Simulation summary

## NbReSi4(100) surface [C2/m], 11.9 Å thick film
DFT-PBEsol results
vacuum work function: 5.0 eV

## MgZnO2, (110) film, about 8 Å thick ({100} on the underlying cubic axes), with Hg for the outermost Zn
DFT-PBEsol results
vacuum work function: 3.5 eV

## IrCoNiSi6(11-20) surface [P3m1], 3.9 Å thick film
DFT (LDA) results
vacuum work function: 4.8 eV

## VSe(11-20) surface [P6_3/mmc], 3.6 Å thick film
r²SCAN+rVV10 results
remark: not the ground state; doubtful
vacuum work function: 4.4 eV

## IrCo(11-20) surface [R-3m], 7.8 Å thick film
DFT (LDA) results
vacuum work function: 5.0 eV

## ZrS2, neutral missing S atom (VS) in a sheet, 36-site supercell
DFT-PBE results
vacuum work function: 5.2 eV

## D022 TiAl3(100) surface, 9.5 Å thick film
DFT (LDA) results
vacuum work function: 4.2 eV

## ScSbSTe2 [R3m], two-dimensional crystal, 3-layer stack
DFT-PBEsol results
remark: doubtful
vacuum work function: 3.3 eV

## InAlBi2(11-20) surface [R-3m], 6.4 Å thick film
DFT-PBE results
vacuum work function: 4.0 eV

## Mo(111) surface [Im-3m], 9.9 Å thick film
DFT-PBEsol results
vacuum work function: 4.1 eV
experiment: work function 4.4 eV (single crystal, (111) face, thermionic emission)

## CuTe(110) surface [Fm-3m], 7.6 Å thick film
DFT (LDA) results
vacuum work function: 5.0 eV

## NaSn2(100) surface [Fmmm], 11.6 Å thick film
DFT-PBE results
vacuum work function: 3.3 eV